Calculated properties

Calculations on HfCu2I6 [P-3] with HSE06 yield a theoretical E_g of 2.25 eV. Calculations on layered CrLiO2 with r2SCAN+U yield a theoretical E_g of 3.47 eV. With r2SCAN, we obtain for V5Mg3B12 [P-6m2] a heat of formation of -0.59 eV per atom. With VASP (PBEsol with hybrid band edges), we obtain for a crystal of CuI grown under hydrogen at 10^0 bar, anion share 0.8 and a temperature of 210 °C, with lithium doping of 10^15.5 per cm³ (remark: hydrogen from H2 or its compound with the anion, whichever gives it the lower chemical potential) a base-10 logarithm of the hole concentration per cm³ of 18.75, an acceptor ionisation energy of 0.150 eV, a log10 of the solubility limit in cm⁻³ of 21.19 and a supersaturation (μ − μ_sat) of -0.545 eV. With HSE06, we obtain for InBaCsTe3 [Cmcm] a theoretical E_g of 1.49 eV. With r2SCAN+rVV10, we obtain for Be2Al2SnO7 [R32] a total magnetic moment per atom of 0.00 μB per atom. Calculations on CuSr2O2Cl [R-3m] with r2SCAN+rVV10 yield a mean atomic volume of 20.9 A^3/atom. As measured, CuSr2O2Cl (P3121) has a volume of 21.34 Å³/atom (diffraction). With r2SCAN, we obtain for 1H-AlCaSi a total magnetic moment per atom of 0.00 μB per atom. Calculations on Cu4Er3Ge4 [Immm] with r2SCAN yield a heat of formation of -0.69 eV per atom. With r2SCAN (on a learned potential's structures, which DFT didn't relax again where its forces were small, with any size correction from that potential's own relaxations), we obtain for BaSnSi3O9 [P-6c2] a diffusion barrier for interstitial Cu of 1.01 eV. With r2SCAN, we obtain for ScGaO3 [P63cm] a shallow-donor binding energy in the hydrogenic effective-mass approximation of 36.12 meV, an effective donor Bohr radius a_D of 13.3 Å and a total (electronic + ionic) dielectric constant ε_0 for screening of a point charge of 14.8. Calculations on C on N's site in Li5SiN3 [C2/m] with r2SCAN, against HSE06's band edges yield a position of the defect's donor level below E_CBM of 3.41 eV, a dopant acceptor ionisation energy (E_a − E_v) of 1.58 eV and a distance of the deepest charge transition level from the closer band edge of 1.58 eV. Calculations on NiLa4N [Cmc21] with r2SCAN yield a heat of formation of -0.56 eV per atom. With our DFT code (r2SCAN), we obtain for WS2 grown in a hydrogen ambient (10^−3.5 bar, 600 °C, anion share 0.6) with Nb at a doping level of 10^20.65 cm⁻³ and given a post-growth anneal at 600 °C (remark: hydrogen from H2 or its compound with the anion, whichever gives it the lower chemical potential; an upper limit) a log₁₀(compensating charge density/cm⁻³) of 12. Calculations on Cs3ScV2O8 [P-3m1] with HSE06 yield a theoretical E_g of 4.70 eV. Calculations on Si: the Si(001) surface with 3 Si added, structure 405b2b with our DFT code (PBEsol) yield an E − E_start of -0.88 eV. Calculations on Ga9ZnLiTeO18 [P3] with r2SCAN yield a total magnetic moment per atom of 0.00 μB per atom. With PBEsol, we obtain for NbN electrode on a HfO2/SiO2 gate dielectric (1.4 nm/0.87 nm) with oxygen, contact and second planes containing respectively 3 nitrogen, 4 hafnium and 1 boron a work per unit area to separate the interface into two free surfaces of 8.20 J/m^2. Calculations on beryllium-doped GaSb with a dopant concentration of 10^20.7 cm⁻³, grown at 700 °C and anion share 1 with VASP (PBEsol with hybrid band edges) yield an acceptor ionisation energy of 0.0101 eV and a log10 of the solubility limit in cm⁻³ of 20.13. With r2SCAN, we obtain for Hg2(SO3)(SO4) [Pm] a mean atomic volume of 13.7 A^3/atom. With r2SCAN, we obtain for BaLaAl4 [F-43m] a density of 4.48 g cm⁻³, an energy above the convex hull of competing phases of 56 meV per atom, a cohesive energy of 3.75 eV per atom and a total density of states (TDOS) at E_F of 0.45 per eV per atom. With r2SCAN, we obtain for Zn5Cu2Pt13 [P4/mmm] a total magnetic moment per atom of 0.00 μB per atom. With RPBE, we obtain for AuCu3-type In3U(111) surface a RPBE ΔE_ads(*H) of 0.00 eV, an E_ads of CO (RPBE) of -0.98 eV and a difference in adsorption energy (H minus CO) calculated with the RPBE functional of 0.98 eV. Calculations on Ba3GeO5 [P4/ncc] with r2SCAN yield a shallow-donor binding energy in the hydrogenic effective-mass approximation of 26.63 meV, an effective donor Bohr radius a_D of 14.0 Å and a total (electronic + ionic) dielectric constant ε_0 for screening of a point charge of 19.2.